Computed values

HSE06@PBE predicts that ordered In0.75Ga0.25P [P-4m2, tetragonal] ((001) biaxial strain, ε = -1.6%) has a calculated minimum vertical band gap of 1.352 eV. Experimentally, In0.75Ga0.25P (P63mc) has a band gap of 1.6 eV (nanostructure, 10 K, photoluminescence assigned to band-to-band emission). HSE03 predicts that α-quartz germanium dioxide [P3_221, trigonal] has a calculated minimum vertical band gap of 5.105 eV. In experiments on it, the band gap is 6.6 eV (hexagonal, quartz type). HSE06@PBE gives InGaBP3 [Cm, monoclinic] a calculated minimum vertical band gap of 0.936 eV. LDA predicts that GaAl3Sb4 [Cc] has a calculated minimum vertical band gap of 0.674 eV. PBEsol+SOC gives GaBNP [P3m1, trigonal] a calculated minimum vertical band gap of 0.463 eV. HSE06@PBE predicts that ordered Ba0.5Sr0.5HfO3 [P4/mmm, tetragonal] (+2.4% strain applied along the [110] axis) has a calculated minimum vertical band gap of 5.621 eV. GW (G₀W₀@PBE) gives ordered InP0.75As0.25 [Amm2, orthorhombic] a calculated minimum vertical band gap of 0.583 eV. HSE predicts that AlBP2 [P-6m2] has a calculated minimum vertical band gap of 0.646 eV. LDA gives HfZrSe4 [P-4m2] (remark: doubtful: the gap is so narrow that the bands may be crossed or inverted) a calculated minimum vertical band gap of 0.184 eV. revPBE+D3(BJ) predicts that In3P2As [P3m1, trigonal] has a calculated minimum vertical band gap of 0.410 eV. GLLB-SC gives HfPtS4 [P2/m, monoclinic] ((100) biaxial strain, ε = +2%) a calculated minimum vertical band gap of 1.356 eV. PBE0@PBE gives 14H-silicon carbide ((10-10) biaxial strain, ε = +1.5%) a calculated minimum vertical band gap of 4.579 eV. Measurements on unstrained SiC (cubic, F-43m) find a smallest direct gap of 6.0 eV (300 K). HSE gives a 2D slab of molybdenum disulfide (under an in-plane biaxial strain of +0.8%) a calculated minimum vertical band gap of 2.204 eV. HSE06+D3(BJ) predicts that Al3PAs2 [P3m1, trigonal] ([11-20]–[0001] shear strain: +1.5%) has a calculated minimum vertical band gap of 2.842 eV. GW (G₀W₀@PBE) predicts that cubic strontium chloride ([110]–[001] shear strain: +1.5%) has a calculated minimum vertical band gap of 7.882 eV. When unstrained SrCl2 (Fm-3m) is measured, the band gap is 7.5 eV (Cl K and L2). HSE06@PBE predicts that ordered Ba0.5Ca0.5ZrO3 [Imm2, orthorhombic] has a calculated minimum vertical band gap of 5.649 eV.